Calculated properties

- Mo6IrSi in Pm-3, compare: mixture: DFT-PBEsol GGA-PBEsol atomic volume 14.75 A^3/atom, PBEsol formation enthalpy ΔHf at 0 K -0.245 eV/atom
- Li2PbSn2 in Cmmm, compare: mixture: DFT-PBEsol GGA-PBEsol atomic volume 22.18 A^3/atom, PBEsol formation enthalpy ΔHf at 0 K -0.241 eV/atom
- ordered Ta0.5Nb0.5B2 in Pmmm, compare: mixture: DFT-PBEsol GGA-PBEsol atomic volume 9.06 A^3/atom, PBEsol formation enthalpy ΔHf at 0 K -0.755 eV/atom
- CsCuCd2Te3 in Ama2, compare: mixture: DFT-PBEsol GGA-PBEsol atomic volume 33.60 A^3/atom, PBEsol formation enthalpy ΔHf at 0 K -0.448 eV/atom
- BaMo3Te3 in P63/m, compare: mixture: DFT-PBEsol GGA-PBEsol atomic volume 25.07 A^3/atom, PBEsol formation enthalpy ΔHf at 0 K -0.615 eV/atom
- LiPtAl2 in Fm-3m, compare: mixture: DFT-PBEsol GGA-PBEsol atomic volume 13.76 A^3/atom, PBEsol formation enthalpy ΔHf at 0 K -0.829 eV/atom [measured: volume = 13.44 Å³/atom (diffraction)]
- MgP2O6 in C2, compare: structure: DFT-PBEsol GGA-PBEsol atomic volume 13.71 A^3/atom, PBEsol formation enthalpy ΔHf at 0 K -2.417 eV/atom
- CaNiN in P4/mmm, compare: structure: DFT-PBEsol GGA-PBEsol atomic volume 14.50 A^3/atom, PBEsol formation enthalpy ΔHf at 0 K -0.713 eV/atom [measured: CaNiN (P42/mmc): volume = 14.98 Å³/atom (diffraction)]
- PbSnTe4 in P3m1, compare: mixture: DFT-PBEsol GGA-PBEsol atomic volume 31.15 A^3/atom, PBEsol formation enthalpy ΔHf at 0 K -0.108 eV/atom
- Li2HPO4 in Pmn21, compare: mixture: DFT-PBEsol GGA-PBEsol atomic volume 9.86 A^3/atom, PBEsol formation enthalpy ΔHf at 0 K -2.155 eV/atom
- NiCu5Al6 in P-3m1, compare: mixture: DFT-PBEsol GGA-PBEsol atomic volume 12.65 A^3/atom, PBEsol formation enthalpy ΔHf at 0 K -0.264 eV/atom
- aluminium arsenate in I41md, compare: structure: DFT-PBEsol GGA-PBEsol atomic volume 9.06 A^3/atom, PBEsol formation enthalpy ΔHf at 0 K -2.041 eV/atom [measured: AlAsO4 (P3121): volume = 13.63 Å³/atom (293 K, diffraction), formation enthalpy = -1431.1 kJ/mol (298.15 K)]